1. orthorhombic Al1 Nb1 Ru1 in Amm2: DFT-r2SCAN mean density of states in a window of roughly ±0.4 eV centred on EF 0.842 states/eV per atom
2. Al2B2P3N in P3m1: PET-OMAD-S (machine-learned potential) (remark: without LO-TO splitting) highest Γ-point phonon frequency 729 cm^-1
3. orthorhombic Ge1 O3 Sn1 in Cmcm: DFT-HSE06 E_form -1.4 eV/atom
4. L10 CoPt, -0.75% (001) biaxial strain: DFT (LDA) net magnetization 1.0 μB per atom; vs expt.: unstrained CoPt (P4/mmm): net moment = 1.2 μB/atom